Computed values

Q: What does PBEsol give for Co₂IrSi₄Ti in Pm?
A: The DOS within ~0.2 eV of EF is 0.709 states/eV per atom.

Q: What does r²SCAN give for Zr4CdAlC2 in P-6m2?
A: The DOS within ~0.2 eV of EF is 0.505 states/eV per atom.

Q: What does LAK give for ordered Hf₀.₅Zr₀.₅N in P4/mmm (on the lattice of HfZrC2)?
A: The DOS within ~0.2 eV of EF is 0.344 states/eV per atom and the avg. Fermi velocity vF is 9.221 10⁵ m/s.

Task: estimate the LDA result for ordered Mo₀.₅W₀.₅ in Cmmm.
Answer: DOS within ~0.2 eV of EF 0.554 states/eV per atom and avg. Fermi velocity vF 7.570 10⁵ m/s

Task: estimate the PBE result for FeTe₂Zr₆ in P6̄2m (+3% biaxial strain in the (0001) plane).
Answer: DOS within ~0.2 eV of EF 0.720 states/eV per atom, elastic strain energy 23.93 meV atom⁻¹ and avg. in-plane stress (+ = tension) 5.938 GPa

Task: estimate the PBE result for Ag₅CuSn₂ in Pmm2 (-3% biaxial strain in the (100) plane) (remark: doubtful).
Answer: DOS within ~0.2 eV of EF 0.240 states/eV per atom

Task: estimate the PBEsol result for Ge₂LaPd₂ in I4/mmm (+1% uniaxial strain along [100]).
Answer: DOS within ~0.2 eV of EF 0.552 states/eV per atom, elastic strain energy 0.583 meV atom⁻¹ and uniaxial stress (+ tensile, − compressive) 1.162 GPa

Task: estimate the LDA result for a two-dimensional crystal of NbS₄W (+1% biaxial strain in its plane).
Answer: DOS within ~0.2 eV of EF 0.435 states/eV per atom

Q: What does PBEsol give for IrSi₂ in Fm3̄m (-1.2% uniaxial strain along [001])?
A: The DOS within ~0.2 eV of EF is 0.342 states/eV per atom, the avg. Fermi velocity vF is 8.141 10⁵ m/s, the elastic strain energy is 0.016 meV atom⁻¹ and the uniaxial stress (+ tensile, − compressive) is -0.258 GPa.

Measurements on NiFe (alloy, Fm-3m) find an ordered moment of 2.6 μB (for Fe, neutron diffuse scattering).
Task: estimate the PBE result for NiFe in R-3m.
Answer: DOS within ~0.2 eV of EF 0.905 states/eV per atom, avg. Fermi velocity vF 3.491 10⁵ m/s, spin polarization near EF -60.99 % and largest on-site spin moment 2.528 μ_B

Q: What does r²SCAN give for FeMnNi₆ in Fm3̄m (-2.25% biaxial strain in the (001) plane)?
A: The DOS within ~0.2 eV of EF is 0.461 states/eV per atom, the spin polarization near EF is -38.81 % and the largest on-site spin moment is 3.405 μ_B.

Task: estimate the PBEsol result for Ag₅In₄Sn in Cm (-1% biaxial strain in the (010) plane).
Answer: DOS within ~0.2 eV of EF 0.337 states/eV per atom and avg. in-plane stress (+ = tension) -0.539 GPa

Task: estimate the PBE result for Al₂NiRu in P4/mmm (+2% biaxial strain in the (001) plane).
Answer: DOS within ~0.2 eV of EF 0.354 states/eV per atom, avg. Fermi velocity vF 5.250 10⁵ m/s, elastic strain energy 9.525 meV atom⁻¹ and avg. in-plane stress (+ = tension) 6.142 GPa

Task: estimate the PBEsol result for AlGa₂O₆Sc in P4/mmm.
Answer: DOS within ~0.2 eV of EF 0.606 states/eV per atom

Task: estimate the PBE result for B1 AlAs (+3% biaxial strain in the (001) plane, other dimensions held).
Answer: DOS within ~0.2 eV of EF 0.431 states/eV per atom, avg. Fermi velocity vF 7.190 10⁵ m/s, elastic strain energy 19.90 meV atom⁻¹ and avg. in-plane stress (+ = tension) 5.032 GPa

Task: estimate the rSCAN result for Ga₂Nb₃ in P4/mbm.
Answer: DOS within ~0.2 eV of EF 0.387 states/eV per atom

Task: estimate the PBEsol result for ordered Ta₀.₄Nb₀.₆N in P6̄m2 (+1.6% biaxial strain in the (0001) plane, other dimensions held) (remark: doubtful).
Answer: DOS within ~0.2 eV of EF 0.085 states/eV per atom

Q: What does r²SCAN give for Al₂CuNi in P2/m (+1% biaxial strain in the (001) plane, other dimensions held)?
A: The DOS within ~0.2 eV of EF is 0.346 states/eV per atom and the avg. Fermi velocity vF is 7.018 10⁵ m/s.

Q: What does PBE give for AgGeHf in I4/mmm?
A: The DOS within ~0.2 eV of EF is 0.251 states/eV per atom.

Task: estimate the SCAN result for Mo₃Si in Pm3̄n (on the lattice of Cr3Si).
Answer: DOS within ~0.2 eV of EF 0.329 states/eV per atom

Q: What does PBE+D3(BJ) give for S₄TaW in P2/m?
A: The DOS within ~0.2 eV of EF is 0.494 states/eV per atom.

Task: estimate the PBEsol result for CuGaSn in I4mm.
Answer: DOS within ~0.2 eV of EF 0.392 states/eV per atom and avg. Fermi velocity vF 11.44 10⁵ m/s

Q: What does PBEsol give for Ag₂AuSn in P3m1 (remark: doubtful)?
A: The DOS within ~0.2 eV of EF is 0.305 states/eV per atom.

Task: estimate the revPBE result for Al₂CoCu in P4/mmm.
Answer: DOS within ~0.2 eV of EF 0.520 states/eV per atom, avg. Fermi velocity vF 4.128 10⁵ m/s, G_Hill 71.72 GPa, Young's modulus E in the Hill approximation 184.4 GPa, C11 204.8 GPa and C12 108.7 GPa

Q: What does LDA give for CuSe in P4/nmm (-2.25% uniaxial strain along [100])?
A: The DOS within ~0.2 eV of EF is 0.659 states/eV per atom and the avg. Fermi velocity vF is 4.831 10⁵ m/s.

Task: estimate the PBE result for CFe₄ in P4̄3m (on the lattice of Fe4N) (remark: doubtful).
Answer: DOS within ~0.2 eV of EF 0.982 states/eV per atom

Task: estimate the PBEsol result for Al₂CuMn in P4/mmm.
Answer: DOS within ~0.2 eV of EF 0.419 states/eV per atom, avg. Fermi velocity vF 4.522 10⁵ m/s, spin polarization near EF -2.49 % and largest on-site spin moment 2.219 μ_B

Q: What does PBEsol give for CuZnO2 in R3m?
A: The DOS within ~0.2 eV of EF is 0.635 states/eV per atom and the avg. Fermi velocity vF is 2.385 10⁵ m/s.

Q: What does PBE+D3(BJ) give for ZrTe2 in P-3m1?
A: The DOS within ~0.2 eV of EF is 0.337 states/eV per atom and the avg. Fermi velocity vF is 5.363 10⁵ m/s.

Experimentally, CaCrO3 (orthorhombic perovskite, Pnma) at ambient pressure has an ordered moment of 1.09 μB (for Cr).
Task: estimate the PBE result for CaCrO₃ in Pm3̄m (at 2.5 GPa).
Answer: DOS within ~0.2 eV of EF 0.746 states/eV per atom, spin polarization near EF 99.96 % and largest on-site spin moment 2.030 μ_B

In the lab, Ag (Fm-3m) shows a Young's modulus of 75.8 GPa (298 K), a longitudinal speed of sound of 3.63 km/s (ultrasonic) and a transverse speed of sound of 1600 m/s. In the lab, Ag (fcc, Fm-3m) shows a shear modulus of 29 GPa. In the lab, Ag (phase not stated) shows a Poisson's ratio of 0.37 (drawn, annealed).
Q: What does LDA give for 4H-Ag (started as P63/mmc)?
A: The DOS within ~0.2 eV of EF is 0.268 states/eV per atom, the G_Hill is 37.72 GPa, the Young's modulus E in the Hill approximation is 103.4 GPa, the polycrystalline Poisson's ratio ν (Hill average) is 0.371, the polycrystalline longitudinal sound velocity is 4.095 km/s and the vt (polycrystal) is 1.855 km/s.

Q: What does PBE give for FeSe in P6₃/mmc?
A: The DOS within ~0.2 eV of EF is 1.005 states/eV per atom, the avg. Fermi velocity vF is 2.992 10⁵ m/s, the spin polarization near EF is -34.46 % and the largest on-site spin moment is 2.150 μ_B.